Formula; Space group; System; Method; Remark; Highest phonon wavenumber at q = 0 (without LO–TO splitting) [cm-1]; experimental value
GeSi2; P3m1; -2.4% biaxial strain in the (11-20) plane, other dimensions held; GFN1-xTB (tight binding); without LO-TO splitting; 480; -
Mg7La; P4/mmm; -; SevenNet-l3i5 (machine-learned potential); without LO-TO splitting; 204; -
hcp Ru; P63/mmc, no. 194; [0001], [1-100] shear strain component = +3.38%; PBEsol; without LO-TO splitting; 268; -
WMo; Cmmm; +1% uniaxial strain along [001]; MACE-MPA-0 (machine-learned potential); without LO-TO splitting; 224; -
SrZnF4; P4/mmm, no. 123; -; PET-MAD-S 1.6 (machine-learned potential); without LO-TO splitting; 425; -
SrZrNi2Sb2; R3m; -; MACE-MPA-0 (machine-learned potential); without LO-TO splitting; 223; -
GaBP2; R3m; +1% uniaxial strain along [0001]; MACE-MPA-0 (machine-learned potential); without LO-TO splitting; 540; -
ZrSiO4; I41/amd; -3% uniaxial strain along [110]; r2SCAN; without LO-TO splitting; 1018; unstrained ZrSiO4 (zircon, tetragonal, I41/amd): highest zone-centre phonon = 1008 cm⁻¹ (Raman spectroscopy)
Ge2Sb2SeTe4; Cm, no. 8; -; PBEsol; without LO-TO splitting; 155; -
GeSi3; P-4m2, no. 115; (001) biaxial strain, ε = -1.5%; PBE; without LO-TO splitting; 486; Si0.75Ge0.25 (diamond-type random alloy, Fd-3m): highest zone-centre phonon = 502 cm⁻¹ (film, 300 K, Raman scattering)
LiSrGaP2; I-4m2; +1% uniaxial strain along [110]; SevenNet-l3i5 (machine-learned potential); without LO-TO splitting; 416; -
α-Li3N; -; (0001) biaxial strain, ε = -1%; r2SCAN; without LO-TO splitting; 676; -
BeSiN2; P-6m2, no. 187; -; PET-OMat-S (machine-learned potential); without LO-TO splitting; 1015; -
TaNbSe5; Cm, no. 8; -; MACE-MPA-0 (machine-learned potential); without LO-TO splitting; 258; -
half-Heusler ZrPdSn; -; (111) biaxial strain, ε = -0.75%; MACE-MPA-0 (machine-learned potential); without LO-TO splitting; 181; -
GeSi9; R3m, no. 160; -; Tersoff (force field); without LO-TO splitting; 530; -